DFT results

K4O17Ta6 (Amm2) by r2SCAN => formation energy -2.96 eV/atom
Au3RbSe2 (P-3m1) by HSEsol => volume per atom 29.2 Å3/atom [lab value: volume 28.17 Å³/atom (diffraction)]
AcFrS4Si (P2_12_12_1) by HSEsol => computed direct gap E_g^dir 4.05 eV, calculated density 4.91 g cm⁻³, energy relative to competing phases -56 meV/atom
CaCuTeI (P3m1) by HSE06 => computed E_g 2.40 eV
CuMnS2Tl (I-4m2) by r2SCAN => calculated density 6.24 g cm⁻³, energy relative to competing phases -13 meV/atom, crystal binding energy relative to isolated atoms 3.70 eV/atom
ClCo2I3 (P4_2nm) by r²SCAN+rVV10 => computed direct gap E_g^dir 1.28 eV
Ba2MgSb2 (Ibam) by PBE => calculated density 4.71 g cm⁻³, energy relative to competing phases -37 meV/atom, crystal binding energy relative to isolated atoms 3.10 eV/atom
LaCu4Zn (P-6m2) by r2SCAN => calculated density 7.92 g cm⁻³, crystal binding energy relative to isolated atoms 3.67 eV/atom, DOS at the Fermi level 0.637 per eV per atom
F2Mn3O2 (P-4m2) by r²SCAN+U => magnetic moment per atom 0.00 μB per atom
stannite Cu2MnSnSe4 (I-42m) by r2SCAN => computed direct gap E_g^dir 0.07 eV [lab value: Cu2MnSnSe4 (kesterite, I-4): band gap 0.88 eV (direct)]
KLiSiF6 (Cmc21) by r2SCAN => calculated density 2.81 g cm⁻³, energy relative to competing phases 9 meV/atom, crystal binding energy relative to isolated atoms 4.77 eV/atom
Br2LiY (P6_3/mmc) by HSEsol => magnetic moment per atom 0.00 μB per atom
CsFeS3Sn (Fmm2) by r2SCAN => computed direct gap E_g^dir 0.87 eV
F6GeTl2 (Fm-3m), gap: HSE06 by the Bethe-Salpeter equation (on r²SCAN's bands, from HSE06's gap) => energy of the lowest optically active exciton (with E_g from HSE06) 5.07 eV
BeSe2Zn (C222) by r²SCANh => computed direct gap E_g^dir 3.74 eV, calculated density 4.89 g cm⁻³, energy relative to competing phases 16 meV/atom
GdPt2Zn (Fm-3m) by PBE => volume per atom 18.6 Å3/atom
LuPd2Zn (Fm-3m) by PBE => magnetic moment per atom 0.00 μB per atom
NiAs-type MnSe (P6_3/mmc) by r2SCAN => calculated density 5.63 g cm⁻³, energy relative to competing phases 14 meV/atom, crystal binding energy relative to isolated atoms 3.80 eV/atom [lab value: MnSe (Fm-3m): density 5.55 g/cm³ (288 K), cohesive energy 680 kJ/mol (heats of formation)]
FeGa3S6 (P1) by r2SCAN => computed E_g 0.90 eV
B5PS2Se2 (P3m1) by r²SCAN+rVV10 => volume per atom 14.3 Å3/atom
K2MnSnTe4 (I-42m) by r²SCAN+rVV10 => formation energy -0.79 eV/atom
CoFe2VO6 (R3) by r2SCAN => formation energy -1.84 eV/atom
CsF6KTl2 (Fm-3m) by r2SCAN => calculated density 5.63 g cm⁻³, energy relative to competing phases 128 meV/atom, crystal binding energy relative to isolated atoms 3.41 eV/atom, DOS at the Fermi level 0.17 per eV per atom
SrAcCuH6 (C2) by r²SCANh => computed E_g 1.40 eV